MgCuAs (P6₃mc, hexagonal) was studied in r2SCAN, where its crystallographic density D_x equals 5.52 g/cm^3 and its atomisation energy per atom equals 3.23 eV atom⁻¹. Within r2SCAN, Pb6Sn3S10 (I-4m2) is found to have a cell volume per atom of 26.9 Å^3/atom. Within r2SCAN+rVV10, TlScZrS6 (C2/m) is found to have a formation energy with respect to competing phases of 30 meV atom⁻¹. Within HSE06, BaYCuSe3 (Cmcm) is found to have a cell volume per atom of 26.0 Å^3/atom. LuTa2VB8 (P6/mmm) was studied in r2SCAN, where its cell volume per atom equals 9.2 Å^3/atom. Within r2SCAN+rVV10, Ti₂Pt₂BeSi (P4mm, tetragonal) (nonmagnetic calculation) is found to have a cell volume per atom of 14.7 Å^3/atom. Within r2SCAN0, RbBeF3 (Pm-3m) is found to have a cell volume per atom of 10.8 Å^3/atom. Within HSE06, Na₂YBiS₄ (C2, monoclinic) is found to have a calculated direct band gap of 1.58 eV. Within r2SCAN, C15 CaAl₂ (Fd3̄m, cubic) is found to have a G of 45.4 GPa and a Young's modulus (Y) of 109 GPa. When it is measured, the Young's modulus is 85.5 GPa (nanoindentation). Within r2SCAN, Be₁₅Al₂Si₂C₁₁ (P3m1, trigonal) is found to have a magnetic moment per atom of 0.00 μ_B/atom. Cr₃HC₂O₂ (P6̄m2, hexagonal) was studied in PBE, where its formation energy from the elements equals -0.70 eV atom⁻¹. CoIn2CrO6 (P21/c) was studied in r2SCAN+U, where its formation energy from the elements equals -1.81 eV atom⁻¹. HfBr2F2 (P4/mmm) was studied in HSE06, where its calculated energy band gap equals 3.81 eV. Within PBE, LaZn₃P₃ (P6₃/mmc, hexagonal) is found to have a cell volume per atom of 20.8 Å^3/atom. Within PBE, HoAu₃ (I4/mmm, tetragonal) is found to have a bulk modulus K of 106 GPa. Within r2SCAN with spin-orbit coupling, AgInTe₂ (I4̄2d, tetragonal) is found to have a r2SCAN spin splitting at the conduction band minimum of 0.000 meV, a CBM Rashba splitting parameter calculated with r²SCAN of 0.01 eV Å and a r2SCAN VBM valley splitting of 0.000 meV.